Simulation summary

| compound | space group | system | theory | remark | result | experiment |
|---|---|---|---|---|---|---|
| BaAg2SiO3Se | Cmm2 | +1% biaxial strain in the (100) plane | DFT-HSE06 | - | lattice parameter a 7.887 Å; cell length b 9.455 Å; lattice parameter c 7.942 Å; volumetric mass density 5.699 g/cm³; mean nearest-neighbour (NN) spacing 2.040 Å; minimum first-shell coordination distance d_min of Ba 2.648 Å | - |
| USrMg2O6 | #148 | - | DD-r²SCANH | - | computed band gap Eg 5.24 eV | - |
| double perovskite Ba2FeMoO6 | Fm-3m | - | SOGGA | - | net magnetization 0.40 μB per atom | saturation moment per atom = 0.37 μB (polycrystal, 8 K, SQUID magnetometry) |
| GaIn7Sb5As3 | #156 | - | revTPSS | doubtful: it includes the strain energy of another functional's geometry | ΔHf -0.04 eV/atom | - |
| ZrCr4Se8 | #164 | without spin polarization | DFT-r2SCAN | - | D(E) averaged from about 0.4 eV below to about 0.4 eV above EF 1.188 states/eV per atom | - |
| α-KrF2 | #139 | - | vdW-DF2 | - | mean atomic volume 19.3 Å³/atom | - |
| CoPSe | #14 | under biaxial strain of +1.2% in the (100) plane | DFT-HSE06 | - | computed band gap Eg 0.86 eV | - |
| MnCrAs2 | #31 | under biaxial strain of +0.5% in the (100) plane | MACE-MPA-0 (machine-learned potential) | - | mean atomic volume 15.2 Å³/atom | - |
| C6H15N3O7 | #4 | at 3 GPa | DFT (LDA) | - | computed smallest direct gap 3.647 eV | - |
| TaMo2TiS8 | #187 | - | DFT (LDA) | doubtful: it includes the strain energy of another functional's geometry | ΔHf -1.26 eV/atom | - |
| HfBi2CaO6 | #187 | - | mBEEF | - | computed smallest direct gap 1.146 eV | - |
| AlHfTi6 | #187 | - | DFT-PBEsol | - | ΔHf -0.07 eV/atom | - |